Experiment gives Mg(OH)2 (P-3m1) a bulk modulus of 39.6 GPa (brucite (CdI2-type, trigonal), 300 K, synchrotron powder X-ray diffraction under pressure).
Task: estimate the optB88-vdW, Reuss's bound, as under hydrostatic pressure result for brucite (Mg(OH)2).
Answer: bulk elastic modulus 46 GPa

In the lab, Zn (P63/mmc) shows a bulk modulus of 59.8 GPa (hcp).
Q: What does BLYP give for hcp Zn (P63/mmc) (remark: it relaxed far from the starting structure)?
A: The bulk elastic modulus is 35 GPa.